DFT results

Compound; Space group; Case; Theory; Remark; Result; expt.
NPt₂Zr₂; P-3m1, trigonal; -; r²SCAN; -; enthalpy of formation -1.12 eV per atom; -
Al₄O₈Sn; C2/m, monoclinic; -; r²SCAN; -; magnetic moment per atom 0.00 μB per atom; -
Au₃NiPb₄Sc₄; P-43m, cubic; -; r²SCAN; -; enthalpy of formation -0.63 eV per atom; -
Ba₄CrMn₃O₃₂S₈; C2, monoclinic; -; r²SCAN+U; -; B_0 32 GPa; -
F₂₆MoPb₂Te₂; P-1, triclinic; -; r²SCAN+rVV10; -; magnetic moment per atom 0.00 μB per atom; -
As₁₃Ho₁₄Si₃; P-3m1, trigonal; species: O2; r²SCAN; -; "−ΔE_rxn for O₂ uptake 10.57 eV per molecule; first-step O₂ uptake by mass 0.7 %"; -
HfO₆Pb₂; P4₂/mnm, tetragonal; -; r²SCAN+rVV10; -; "modulus of rigidity 71 GPa; Young's modulus (Y) 188 GPa"; -
Fe8GaGe2; Immm; -; r²SCAN; -; "crystal density 7.78 g/cm³; energy relative to competing phases 97 meV per atom; E_coh per atom 4.35 eV per atom; DOS(E_F) 0.50 per eV per atom"; -
Cd₇Mg₁₆Sb₂Te₂₃; P1, triclinic; -; HSEsol; -; enthalpy of formation -0.80 eV per atom; -
KMnO₆SrTa; F-43m, cubic; -; r²SCAN+rVV10; -; enthalpy of formation -2.81 eV per atom; -
C₄CsV₄; Cmmm, orthorhombic; -; r²SCAN; -; calculated VBM–CBM gap 0.00 eV; -
Ac₂AlO₆Sc; R-3, rhombohedral; -; HSE; -; calculated VBM–CBM gap 5.79 eV; -
ZnGa2Se4; C2; -; HSE; -; "calculated minimum vertical gap between the valence and conduction bands 2.36 eV; calculated band gap in the presence of spin-orbit coupling 2.22 eV"; ZnGa2Se4 (defective stannite, I-42m): band gap 2.32 eV (single crystal, 298 K, optical absorption), band gap 2.44 eV (single crystal, 0 K, temperature-dependent optical absorption)
CLa₂Si₃Y₃(10-12) surface; P6₃/mcm, hexagonal; -; r²SCAN; -; workfunction 3.01 eV; -
HgZn3Te4; I-42m; -; HSE; -; "calculated minimum vertical gap between the valence and conduction bands 1.63 eV; calculated band gap in the presence of spin-orbit coupling 1.33 eV"; -
Bi₂Nb₅; I4/mmm, tetragonal; -; r²SCAN; -; "modulus of rigidity 22 GPa; Young's modulus (Y) 60 GPa"; -
Ba₃₁CaN₃₂SiTi₇(110) surface; P1, triclinic; -; r²SCAN; may be polar; surface formation energy 0.69 J/m²; -
Au₄Sn₄Ti₃; I-42m, tetragonal; -; HSE; -; "calculated minimum vertical gap between the valence and conduction bands 1.11 eV; calculated band gap in the presence of spin-orbit coupling 0.61 eV"; -
PbTe₃W; P-1, triclinic; -; LDA; -; calculated VBM–CBM gap 0.00 eV; -
Co₃Ga₅Ni₄; P3m1, trigonal; -; r²SCAN; -; magnetic moment per atom 0.00 μB per atom; -
NiTe3; C2/m; -; r²SCAN+rVV10; -; atomic volume 24.8 Å3/atom; -
Cu16Cd7InCmSn7Te24S8; P1; -; HSE; -; calculated VBM–CBM gap 0.79 eV; -
AgGaO2; Pna21; (100) surface; r²SCAN; -; surface formation energy 0.99 J/m²; -
MgS₆SnTa; P312, trigonal; -; r²SCAN; -; enthalpy of formation -0.77 eV per atom; -